We ran SevenNet-0 (machine-learned potential) on tetragonal Cs2GaH4F (P4/mmm) (remark: without LO-TO splitting) and found that its highest zone-center phonon frequency is 1536 cm-1.
We ran LDA on tetragonal KHCl2 (I4/mcm) (remark: without LO-TO splitting) and found that its highest zone-center phonon frequency is 1275 cm-1.
When monoclinic C20H8Cl4N2 (P2_1/c) (1 GPa) is calculated with rVV10 (remark: without LO-TO splitting), the highest zone-center phonon frequency is 3150 cm-1.
When hexagonal Ti5Ta (P-62m) is calculated with PET-OMAD-S (machine-learned potential) (remark: without LO-TO splitting), the highest zone-center phonon frequency is 286 cm-1.
We ran MACE-MPA-0 (machine-learned potential) on tetragonal AgHgCdSiS4 (I-4) (remark: doubtful: it relaxed to a cell whose proportions differ from the given one's by over 8%; without LO-TO splitting) and found that its highest zone-center phonon frequency is 425 cm-1.
In the lab, Ba2CdWO6 (Fm-3m) shows a highest zone-centre phonon of 845 cm⁻¹ (powder, Raman). We ran MACE-MPA-0 (machine-learned potential) on double perovskite Ba2CdWO6 (remark: without LO-TO splitting) and found that its highest zone-center phonon frequency is 805 cm-1.
We ran BEEF-vdW on monoclinic Cs2BaZn2Se4 (C2/m) (remark: without LO-TO splitting) and found that its highest zone-center phonon frequency is 220 cm-1.
We ran r²SCAN on monoclinic Ag2HgSnSe3Te (Cm) (remark: without LO-TO splitting) and found that its highest zone-center phonon frequency is 221 cm-1.
When orthorhombic Sc4In3Ge (Pmm2) is calculated with MACE-MPA-0 (machine-learned potential) (remark: without LO-TO splitting), the highest zone-center phonon frequency is 199 cm-1.
When tetragonal Ti2In3 (P4/m) is calculated with MACE-MPA-0 (machine-learned potential) (remark: without LO-TO splitting), the highest zone-center phonon frequency is 202 cm-1.
When hexagonal MoCo7 (P-6m2) is calculated with EAM (force field) (remark: without LO-TO splitting), the highest zone-center phonon frequency is 306 cm-1.
We ran GGA-PBEsol on trigonal KYZnCl6 (P312) (remark: without LO-TO splitting) and found that its highest zone-center phonon frequency is 269 cm-1.
We ran GGA-PBEsol on cubic MoCo4Pt (F-43m) (remark: without LO-TO splitting) and found that its highest zone-center phonon frequency is 421 cm-1.
As measured, Si0.5Ge0.5 (diamond-type random alloy, Fd-3m) has a highest zone-centre phonon of 490 cm⁻¹ (film, 300 K, Raman scattering). When hexagonal ordered Si0.5Ge0.5 (P-6m2) (-0.75% (10-10) biaxial strain) is calculated with r²SCAN (remark: without LO-TO splitting), the highest zone-center phonon frequency is 477 cm-1.
When rhombohedral Ba2N (R-3m) is calculated with rVV10 (remark: without LO-TO splitting), the highest zone-center phonon frequency is 313 cm-1.
We ran PET-MAD-S 1.6 (machine-learned potential) on monoclinic Au8Pb2Sb (C2/m) (remark: without LO-TO splitting) and found that its highest zone-center phonon frequency is 147 cm-1.
When tetragonal HfSiC2 (P-4m2) is calculated with GGA-PBEsol (remark: without LO-TO splitting), the highest zone-center phonon frequency is 747 cm-1.
We ran GGA-PBEsol on cubic Ti3PbO (Pm-3m) (remark: without LO-TO splitting) and found that its highest zone-center phonon frequency is 494 cm-1.
We ran rev-vdW-DF2 on Ga6Te2Se3S (P3m1) (remark: without LO-TO splitting) and found that its highest zone-center phonon frequency is 297 cm-1.
We ran MACE-MPA-0 (machine-learned potential) on tetragonal La2Lu2In2O (I4/mmm) (remark: without LO-TO splitting) and found that its highest zone-center phonon frequency is 265 cm-1.
When cubic Li2RhGa (F-43m) (-1.2% (001) biaxial strain) is calculated with MACE-MPA-0 (machine-learned potential) (remark: without LO-TO splitting), the highest zone-center phonon frequency is 421 cm-1.
We ran MACE-MPA-0 (machine-learned potential) on tetragonal Co2PdNi4 (I4mm) (remark: without LO-TO splitting) and found that its highest zone-center phonon frequency is 253 cm-1.
We ran SevenNet-0 (machine-learned potential) on monoclinic Pd8AgAu (P2/m) (remark: without LO-TO splitting) and found that its highest zone-center phonon frequency is 173 cm-1.
When tetragonal ZrTiMoPd (P4mm) is calculated with PET-OMat-S (machine-learned potential) (remark: without LO-TO splitting), the highest zone-center phonon frequency is 267 cm-1.